Crystal  Symmetry  System  observed  Method  Mean atomic volume [Å3/atom]
ZnInGaSe3Te  P1  -  -  GGA-PBEsol  26.9
IrB2  Pmmn  at 15 GPa  -  PET-OMat-S (machine-learned potential)  9.0
orthorhombic LaY3Si4  Amm2  Amm2 chemical order, 50% hetero-pairs  -  GGA-PBEsol  22.1
orthorhombic Au4AgGa  Cmmm  -  -  r²SCAN  17.2
orthorhombic Nb6AlGaC2  Amm2  -  -  r²SCAN  14.9
tetragonal AlHf2NbO8  I-4m2  biaxial ε∥ = -0.8%, (001) plane  -  GGA-PBEsol  11.9
orthorhombic Co6Cu2FeNi  Amm2  -  -  r²SCAN  11.0
cubic MnNbCo4  F-43m  -  -  vdW-DF2  13.1
rhombohedral LaAlP2O6  R-3m  -  -  HSE  11.5
V12W2SiGe  Fm-3  -  -  r²SCAN  13.6
rhombohedral Be2HgZn2Se5  R3m  ε_[11-20] = +0.75%, uniaxial  -  GGA-PBEsol  21.4
tetragonal rutile SnO2  -  ε_[110] = +1.6%, uniaxial  unstrained SnO2 (P42/mnm): volume = 11.92 Å³/atom (diffraction)  r2SCAN+rVV10  12.1